DFT results

tetragonal YScSi (P4/nmm); vdW-DF-cx; DOS within ~0.2 eV of EF: 1.136 states/eV per atom
cubic Au (Im-3m); EAM (force field); mean atomic volume: 17 Å3/atom; vs experiment: Au (Fm-3m): volume 16.96 Å³/atom (diffraction)
rhombohedral BeZnSe2 (R3m), +1% uniaxial strain along [0001]; HSE06 hybrid DFT; computed minimum direct band gap: 3.328 eV
rhombohedral VB2 (R-3m); revTPSS; DOS within ~0.2 eV of EF: 0.192 states/eV per atom
rhombohedral Ge3Si7 (R3m), +1.5% biaxial strain in the (0001) plane; DFT-LDA; energy difference ΔE with respect to the unstrained lattice: 5.826 meV per atom; average in-plane stress (σxx + σyy)/2 (tensile > 0): 2.929 GPa
orthorhombic V6Mo3MnCr2 (Cmmm), -1.2% uniaxial strain along [010]; r2SCAN meta-GGA (remark: without LO-TO splitting); maximum zone-center phonon frequency (no LO-TO splitting): 338 cm⁻¹
triclinic NbWMo4 (P-1); PET-OMAD-S (machine-learned potential); mean atomic volume: 16 Å3/atom
Ga4AlSb5 (Imm2); DFT (PBEsol); Hill shear modulus: 30.87 GPa; E_Hill: 77.37 GPa; Hill-averaged Poisson ratio: 0.253; hardness (Vickers, empirical estimate): 4.662 GPa; isotropic aggregate VP: 4.198 km/s
Sn2Pb3Si3 (Amm2); MACE-MPA-0 (machine-learned potential); Hill shear modulus: 9.76 GPa; E_Hill: 27.01 GPa; highest phonon frequency at q = 0 for the cell used in the calculation: 322.2 cm⁻¹; Hill-averaged Poisson ratio: 0.384; isotropic aggregate VP: 2.878 km/s; S-wave velocity of the polycrystalline material: 1.251 km/s
rhombohedral LaScIn2O6 (R-3), +1.6% uniaxial strain along [11-20]; DFT (PBEsol) (remark: without LO-TO splitting); maximum zone-center phonon frequency (no LO-TO splitting): 576 cm⁻¹
tetragonal SiS2 (I-42d); r2SCAN meta-GGA; mean atomic volume: 22 Å3/atom; vs experiment: volume 21.34 Å³/atom (diffraction)
trigonal SrAl2Si2O8 (P-3); MACE-MPA-0 (machine-learned potential); E_form: -3.2 eV atom⁻¹